Simulation summary

| compound | space group | system | theory | remark | result | experiment |
|---|---|---|---|---|---|---|
| MoPdVW | I4mm | - | HISS | - | average DOS within approximately ±0.4 eV of the Fermi level 0.479 states/eV per atom | - |
| AlNb3TiW3 | R3 | - | HSE06 | - | cell volume per atom 16.5 Å³ per atom | - |
| Rh3Zn2In | P4/mmm | - | SevenNet-0 (machine-learned potential) | - | arithmetic mean of the Voigt and Reuss shear moduli 44.12 GPa; aggregate Young's modulus Y (VRH) 121.8 GPa; single-crystal elastic constant C11 189.0 GPa; single-crystal elastic constant C12 149.3 GPa; single-crystal elastic constant C13 159.7 GPa; single-crystal elastic constant C33 221.1 GPa | - |
| calcium fluoride hydride | P-43m | - | r2SCAN | - | onset energy of strong light absorption (abs. coeff. 10/μm) 4.231 eV; reflectance (589 nm) 6.933 %; refractive index at 589 nm 1.715; 589 nm extinction coefficient 0.000; refractive index at 193 nm 1.996; 193 nm extinction coefficient 0.306 | - |
| Fe3Ni5Pt2 | P3m1 | - | r2SCAN | - | average DOS within approximately ±0.2 eV of the Fermi level 0.995 states/eV per atom; near-E_F spin polarization -70.14 %; highest spin moment of any atom 2.910 Bohr magnetons | - |
| Co2TaSi2 | I4/mmm | +2.4% biaxial strain in the (100) plane | PBEsol | - | average DOS within approximately ±0.2 eV of the Fermi level 0.491 states/eV per atom; ΔE vs. the undeformed cell 15.96 meV/atom; mean biaxial stress (tension positive) 8.313 GPa | - |
| SnSe | I4/m | - | MS2 | - | calculated electronic band gap 1.22 eV | SnSe (orthorhombic distorted rocksalt): band gap = 0.9 eV |
| FeTi2Si2 | C2/m | - | PET-OMat-S (machine-learned potential) | - | formation energy from the elements -0.72 eV atom⁻¹ | - |
| Ce3FeSn | Pm-3m | - | PBEsol+SOC | - | average DOS within approximately ±0.2 eV of the Fermi level 3.739 states/eV per atom; highest spin moment of any atom 0.306 Bohr magnetons; magnitude of the largest atomic orbital magnetic moment 0.266 Bohr magnetons | - |
| Ni3PdPt2 | P3m1 | - | PBEsol | - | average DOS within approximately ±0.2 eV of the Fermi level 1.585 states/eV per atom; near-E_F spin polarization -65.22 %; arithmetic mean of the Voigt and Reuss shear moduli 94.71 GPa; aggregate Young's modulus Y (VRH) 250.7 GPa; single-crystal elastic constant C11 395.5 GPa; single-crystal elastic constant C12 178.3 GPa | - |
| CdO4Zn3 | P-4m2 | - | HSE06 | - | unit-cell parameter a 3.315 angstrom; c 9.486 angstrom; D_calc 5.935 g/cm^3; mean distance to the closest neighbouring atom 2.016 angstrom; shortest O–neighbor distance in the first coordination shell 1.992 angstrom; longest O bond length in the first coordination shell 2.187 angstrom | - |
| LaPt2Sn2 | P4/nmm | - | PET-OMAD-S (machine-learned potential) | - | cell volume per atom 22.3 Å³ per atom | - |
| Mo3S7SeW | P3m1 | - | r2SCAN | doubtful: it includes the strain energy of another functional's geometry | formation energy from the elements -0.94 eV atom⁻¹ | - |
| CoIn3Ni2 | P-3m1 | - | PET-OMat-S (machine-learned potential) | - | frequency of the lowest Γ-point optical mode (negative values denote imaginary frequencies) 83.95 1/cm | - |
| Ag2AuBi4 | C2/m | - | PBEsol | - | frequency of the lowest Γ-point optical mode (negative values denote imaginary frequencies) 34.54 1/cm | - |
| Mn2Fe5Ni | P4mm | - | MACE-MPA-0 (machine-learned potential) | - | arithmetic mean of the Voigt and Reuss shear moduli 66.43 GPa; aggregate Young's modulus Y (VRH) 170.3 GPa; single-crystal elastic constant C11 173.2 GPa; single-crystal elastic constant C12 100.4 GPa; single-crystal elastic constant C13 115.4 GPa; single-crystal elastic constant C33 160.7 GPa | - |
| LaO6Sn2Ta | R-3 | - | AM05 | - | cell volume per atom 15.3 Å³ per atom | - |
| CoFe3 | R-3m | - | LAK | - | net magnetic moment μ 2.44 μB per atom | Fe0.75Co0.25 (alloy, Im-3m): saturation moment per atom = 2.45 μB (magnetization) |
| Mo6NbTi | P4/mmm | +3% shear strain between [110] and [001] | PBEsol | - | average DOS within approximately ±0.2 eV of the Fermi level 0.599 states/eV per atom; ΔE vs. the undeformed cell 3.389 meV/atom; τ_shear 2.216 GPa | - |
| ScAl6BSb8 | P3m1 | - | r2SCAN | - | cell volume per atom 28.8 Å³ per atom | - |
| Cd3MgSr2 | Cm | on the lattice of Sr2MgAl3 | HSE06 | - | calculated electronic band gap 0.00 eV | - |
| LaNO2Zr | I2_12_12_1 | - | TPSS | - | calculated electronic band gap 2.33 eV | LaNO2Zr (Pnma): band gap = 2.8 eV |
| UPt2Al3 | P6/mmm | - | HISS | not the ground state | average DOS within approximately ±0.2 eV of the Fermi level 0.282 states/eV per atom; near-E_F spin polarization -20.00 %; highest spin moment of any atom 2.566 Bohr magnetons | - |
| elemental chlorine | Cmce | +2.25% uniaxial strain along [100] | HSE06+D3 | - | cell volume per atom 32.0 Å³ per atom | unstrained Cl (Cmce): volume = 27.53 Å³/atom (22 K, diffraction) |